DFT results

Calculations on CsRbCaCl4 (I4mm, No. 107) (+2.4% biaxial strain in the (001) plane, other dimensions held) with r2SCAN yield a calculated direct band gap of 5.657 eV.
With PBEsol, we obtain for TiMnRhGe (F-43m, No. 216) a calculated direct band gap of 0.200 eV.
Calculations on RbPtO6Br (P312) (on the lattice of RbPtO6I) with CAM-B3LYP yield a calculated direct band gap of 5.743 eV.
Calculations on AgTlI2 (I4/mcm, No. 140) (at 1 GPa) with DD-r2SCANH yield a calculated direct band gap of 2.575 eV.
With r2SCAN+D4, we obtain for rock salt baria (-1.2% biaxial strain in the (001) plane) a calculated direct band gap of 2.228 eV. Experimentally, unstrained BaO (NaCl type, Fm-3m) has a smallest direct gap of 3.98 eV (single crystal, 2 K, direct gap at X point).
Calculations on Cu2CdTiS2Se2 (Fmm2, No. 42) (on the lattice of Cu2ZnTiS2Se2) with r2SCAN yield a calculated direct band gap of 0.904 eV.
With vdW-DF3-opt1, we obtain for CaZnO2 (R-3m, No. 166) a calculated direct band gap of 2.999 eV.
With HSE06, we obtain for Cu3AsSe4 (I-42m, No. 121) (-0.8% uniaxial strain along [001]) (remark: doubtful) a calculated direct band gap of 0.393 eV. Measurements on unstrained Cu3AsSe4 (I-42m) find a band gap of 0.88 eV (298 K).
Calculations on SrAl2O4 (Pnma) with vdW-DF3-opt1 yield a calculated direct band gap of 4.578 eV. Experiment gives SrAl2O4 (P21) a band gap of 6.5 eV.
Calculations on MgGeSb2 (I-42d, No. 122) with HISS yield a calculated direct band gap of 1.355 eV.
With r2SCAN0, we obtain for Cd4Zn3S6Se (R3m, No. 160) (at 2 GPa) a calculated direct band gap of 2.771 eV.
With HISS, we obtain for tetragonal strontium hafnium oxide a calculated direct band gap of 6.618 eV. When SrHfO3 (Pnma) is measured, the band gap is 6.1 eV (film, spectroscopic ellipsometry).